With PBE, we obtain for a neutral aluminum-on-ruthenium antisite defect (AlRu) in B2 ruthenium monoaluminide [Pm-3m] (Ru-rich limit, 32-atom supercell) (remark: doubtful: it includes the strain energy of another functional's geometry) a formation energy of 1.5 eV.
Calculations on the (11-20) face of RhCu [P-6m2] (5.3 Å thin film) with PBE yield a density of states N(E) averaged over approximately E_F ± 0.2 eV of 1.331 states/eV per atom.
With r2SCAN, we obtain for the (110) face of chalcopyrite copper indium selenide [I-42d] (8.2 Å thin film) a conduction band minimum below the vacuum level of 4.3 eV. As measured, CuInSe2 (I-42d) has an electron affinity of 4.58 eV.
With HSE06@PBE, we obtain for MgZn2O3 [Imm2] a calculated band gap E_g of 3.3 eV. In experiments on MgZn2O3 (alloy, P63mc), the band gap is 3.99 eV (film, optical transmission).
With MACE-MPA-0 (machine-learned potential), we obtain for a neutral missing germanium atom (VGe) (next to 1 C) in Ge3C [R3m] (Ge-rich limit, 28-atom supercell) a formation energy of 0.0 eV.
With HSE06@PBE, we obtain for the (100) face of InGa2N3 [Cmc2_1] (14.9 Å thin film) a calculated band gap E_g of 2.3 eV.
With WC, we obtain for the (0001) face of SiGe [R-3m] (hydrogen-terminated film, 19.2 Å thick) a conduction band minimum below the vacuum level of 3.7 eV.
Calculations on CsRbPtI6 [F-43m] with SevenNet-0+D3(BJ) (machine-learned potential) yield a cell volume per atom of 39 Å³ per atom.
With LDA, we obtain for a neutral native sulfur interstitial (S_i) in NbSnS4 [P3m1] (relative to the pure elements, supercell of 24 atoms) (remark: doubtful: it includes the strain energy of another functional's geometry) a formation energy of 0.3 eV.
With LDA, we obtain for a neutral Ti vacancy in TiCo2Mn [Fm-3m] (32-atom cell) a density of states N(E) averaged over approximately E_F ± 0.4 eV of 0.730 states/eV per atom, a spin polarisation in the vicinity of the Fermi level of 24.45 %, a net μ_spin per cell of 35.94 Bohr magnetons and a highest spin moment of any atom of 2.692 Bohr magnetons.
With PBEsol, we obtain for the (0001) face of low quartz (silicon dioxide) (5.5 Å thin film) a surface energy σ of 2.4 J/m². Experiment gives SiO2 (quartz, P3121) a mean surface energy of 0.78 J/m² (powder).
Calculations on a (001) film of PtGa (about 8 Å thick, with Al for the outermost Pt) with r2SCAN yield a density of states N(E) averaged over approximately E_F ± 0.2 eV of 0.228 states/eV per atom.
Calculations on YNi2Rh3 [Cmmm] with SevenNet-l3i5 (machine-learned potential) yield a G_Hill of 61.46 GPa, a polycrystalline Young's modulus (Hill) of 164.9 GPa, an ω_max(Γ) of the simulation cell of 283.0 cm^-1, a Poisson's ratio from the Hill-averaged bulk and shear moduli of 0.342, a polycrystalline longitudinal sound velocity of 5.359 km/s and a polycrystalline shear wave velocity of 2.630 km/s.
Calculations on a neutral missing zinc atom (VZn) in Mg2ZnO3 [P-3m1] (+3% equibiaxial strain in (0001) ∥ cubic {111}, supercell size: 24 atoms, pure elemental reservoirs) with LDA (remark: doubtful: it includes the strain energy of another functional's geometry) yield a formation energy of 5.6 eV.
With PBE, we obtain for aluminum at the indium position (AlIn) in rock-salt indium(II) selenide [Fm-3m] (substitution level 1/16) a density of states N(E) averaged over approximately E_F ± 0.4 eV of 0.431 states/eV per atom.
Calculations on MgAgN [Pnma] with PBEsol yield a density of states N(E) averaged over approximately E_F ± 0.4 eV of 0.166 states/eV per atom.